Computed values

Crystal, Symmetry, System, Method, Remark, Result, experiment
Y2TeO6, #121, -, r²SCAN, -, conduction-band effective mass 0.68 mₑ, -
Ga2SSeTe, Cm, -, LDA, -, volume per atom 24.7 Å³ per atom, -
double perovskite strontium aluminum tantalate, -, "biaxial ε∥ = +0.5%, (110) plane", vdW-DF3-opt2, -, theoretical lowest direct band-gap energy E_dir 3.600 eV, -
Ni3In, P63/mmc, -, AM05, -, theoretical electronic band gap 0.00 eV, "band gap 0 eV (a metal, no gap)"
TiIrO3, #166, -, PBEsol, -, spin polarization ratio near the Fermi energy 77.08 %, -
W2RuCo5, Amm2, -, PET-OMat-S (machine-learned potential), without LO-TO splitting, highest Γ-point phonon frequency 294 1/cm, -
SrCuMnGe2, F222, F222 order, PBEsol, not the ground state, DOS within ~0.4 eV of EF 0.571 states/eV per atom; spin polarization ratio near the Fermi energy -3.06 %; maximum local spin moment 2.848 Bohr magnetons; energy per atom referenced to the I-4m2 atomic arrangement 11.18 meV atom⁻¹, -
In2SbTe3, #164, -, r2SCAN+rVV10, -, E_f -0.32 eV atom⁻¹, -
SbB3N4, Amm2, -, MS1, -, volume per atom 12.8 Å³ per atom, -
Y3Pd3Al2Cd, #38, -, PBEsol, -, volume per atom 19.9 Å³ per atom, -
Au2Cu7Sn3, #156, keeping the Ni2Cu7Sn3 lattice, PBEsol, -, mean NN distance 2.529 Å; average Au-site bond length (14 nearest neighbors) 2.787 Å, -
HfSn2SiO8, #59, -, r²SCAN, doubtful: a label or description may not fit the structure that was computed, energy per atom referenced to the Immm atomic arrangement -20.17 meV atom⁻¹, -
Pb2MgSe3, Immm, +2% biaxial strain in the (001) plane, LDA, -, hole effective mass mh* harmonically averaged over directions 0.181 mₑ; ΔE vs. the undeformed cell 6.561 meV atom⁻¹; avg. in-plane stress (+ = tension) 2.068 GPa, -
Mg3ZnV2O8, #166, "ε_[0001] = -2.4%, uniaxial", MACE-MPA-0 (machine-learned potential), -, ΔE vs. the undeformed cell 3.782 meV atom⁻¹; axial stress under uniaxial loading (tensile positive) -4.521 GPa, -
SrRhO3, #194, -, MACE-MPA-0 (machine-learned potential), -, volume per atom 13.9 Å³ per atom, -
CeIrAl4Ga2, #123, "+4.5% shear, axes [110] and [001]", vdW-DF2, -, DOS within ~0.2 eV of EF 1.243 states/eV per atom; ΔE vs. the undeformed cell 5.909 meV atom⁻¹; shear component of the stress tensor 2.113 GPa, -
VMoPtNi, Pmmm, -, r²SCAN, -, cell length a 3.602 Å; lattice constant b 3.785 Å; unit cell dimension c 3.955 Å; mass density 12.34 g/cm^3; mean NN distance 2.612 Å, -
MgZnSe2, #39, -, r²SCAN, -, E_f -1.15 eV atom⁻¹, -
CB4Cl6O, #160, "+4.5% shear, axes [11-20] and [0001]", HSE06+BSE, -, binding energy Eb of the lowest-energy direct exciton 2.462 eV; optical gap (lowest bright exciton) 3.560 eV; n at 589 nm including e–h interaction 1.824, -
Ba2Y2O5, #12, -, r²SCAN, -, average Y-site bond length (5 nearest neighbors) 2.300 Å, -
WCrSi4C6, #156, "biaxial ε∥ = +0.8%, (0001) plane", r²SCAN, -, theoretical electronic band gap 0.00 eV, -
WRu, #221, -, mBEEF, -, volume per atom 14.7 Å³ per atom, -
Nb2MnSe4, C2/m, spins alternating (001) planes, PBEsol, -, DOS within ~0.4 eV of EF 0.477 states/eV per atom; maximum local spin moment 3.677 Bohr magnetons; energy relative to the FM-initialized state -22.99 meV per Mn atom, -
CdPb4S4Se, #160, "ε_[11-20] = +0.75%, uniaxial", PBEsol, -, hole effective mass mh* harmonically averaged over directions 0.192 mₑ; ΔE vs. the undeformed cell 0.239 meV atom⁻¹; axial stress under uniaxial loading (tensile positive) 0.441 GPa, -
Rb2Au2SeS5, #5, -, LDA, doubtful: it includes the strain energy of another functional's geometry, E_f -0.46 eV atom⁻¹, -
KAlSe2O8, #164, 8 GPa, RS-DDH, -, theoretical lowest direct band-gap energy E_dir 7.082 eV; median optical transition energy 15.19 eV, -
AgIn3, Pmmn, -, MS-B86bl, -, DOS within ~0.2 eV of EF 0.385 states/eV per atom, -
WOCl2 (tungsten oxydichloride), #12, 3 GPa, HSE06, -, DOS within ~0.2 eV of EF 0.176 states/eV per atom, -
CaMgZnSi2, #119, -, HISS, -, "single-crystal elastic constant C33 153.4 GPa; single-crystal elastic constant C44 42.65 GPa; νH 0.237; speed of sound (longitudinal, polycrystalline) 6.227 km/s; speed of sound (shear waves, polycrystal) 3.657 km/s; Debye temperature from elastic wave velocities 447.5 K", -
ScGaAl2N4, #65, 6 GPa, r²SCAN, -, theoretical lowest direct band-gap energy E_dir 2.753 eV, -
Cd5MgSe4Te2, #156, "ε_[11-20] = -0.8%, uniaxial", HSE06, -, mean ε_trans 0.269 %, -
Ba9Ge4O, #87, "ε_[001] = +1.5%, uniaxial", HSE06, -, theoretical lowest direct band-gap energy E_dir 0.501 eV; ΔE vs. the undeformed cell 1.021 meV atom⁻¹; axial stress under uniaxial loading (tensile positive) 0.627 GPa, -